Computed values

compound & symmetry & system & functional & unit-cell parameter a [Å] & length of lattice vector b [Å] & lattice parameter c [Å] & crystal density [g/cm³] & ⟨d$_{NN}$⟩ [Å] & minimum first-shell distance around N [Å] & lab value \\
\hline
CuC4N2H4Cl2 & C2/m & at 3 GPa & r²SCAN+D3(BJ) & 11.41 & 6.742 & 3.503 & 2.671 & 1.371 & 1.333 & CuC4N2H4Cl2 (C2/m): a = 11.971, b = 6.849, c = 3.701 Å (single crystal, single-crystal X-ray diffraction, on the paper's own axes) \\